| compound | symmetry | system | theory | B0 [GPa] | experiment |
|---|---|---|---|---|---|
| Ti3CAs | Cmcm | - | r²SCAN | 173 | - |
| Sc3AlO6 | Ia-3 | - | r²SCAN | 190 | - |
| PaMnSi | Pnma | - | r²SCAN | 102 | - |
| K2Mg3F8 | C2/m | - | r²SCAN | 49 | - |
| Ta4Nb2C5 | C2/m | - | r²SCAN | 272 | - |
| rock-salt SnTe | Fm-3m | - | GGA-PBEsol | 48 | bulk modulus 37.8 GPa (isotropic average of measured elastic constants) |
| Na3Fe(BO3)2 | P21/c | - | r2SCAN+U | 61 | - |
| CaTi3O7 | Pnma | - | r2SCAN+U | 46 | - |
| ordered MgTe0.25Se0.5S0.25 | I-42m | - | r²SCAN | 48 | - |
| NaInSi2O6 | C2/c | - | r2SCAN+rVV10 | 112 | bulk modulus 109 GPa (single crystal, single-crystal X-ray diffraction in a diamond anvil cell to 7.83 GPa) |
| NbNi15Sb4 | P4/mmm | - | r²SCAN | 190 | - |
| MgMnF6 | R-3 | - | r2SCAN+U | 32 | - |
| ScSbTe3 | Pnma | - | r2SCAN+D4 | 25 | - |
| Mn4Fe2Ga3 | I4/mmm | - | r²SCAN | 103 | - |
| HfZr2Se6 | P-3m1 | - | r²SCAN | 25 | - |
| cubic strontium magnesium molybdate | - | non-spin-polarized | r²SCAN | 145 | - |
| Cs2ZrSe3 | Cmcm | - | r2SCAN+rVV10 | 23 | - |
| strontium nickel niobate | P-3m1 | - | r²SCAN | 160 | - |
| MgSn2O5 | C2/c | - | r²SCAN | 155 | - |
| D019 lanthanum trialuminide | - | - | r²SCAN | 65 | bulk modulus 63 GPa (high-pressure equation of state) |
| Mg4FeO5 | C2/m | - | r2SCAN+U | 159 | Mg0.8Fe0.2O (alloy, rock-salt, Fm-3m): bulk modulus 158 GPa (300 K, isothermal, second-order Birch-Murnaghan fit, X-ray diffraction) |
| Li4Ni3Sn3Sb2O16 | Cm | - | r2SCAN+U | 134 | - |
| Ba2Cu2O5 | Pna21 | - | r2SCAN+U+rVV10 | 41 | - |
| Sc3CdN | Pm-3m | - | r²SCAN | 111 | - |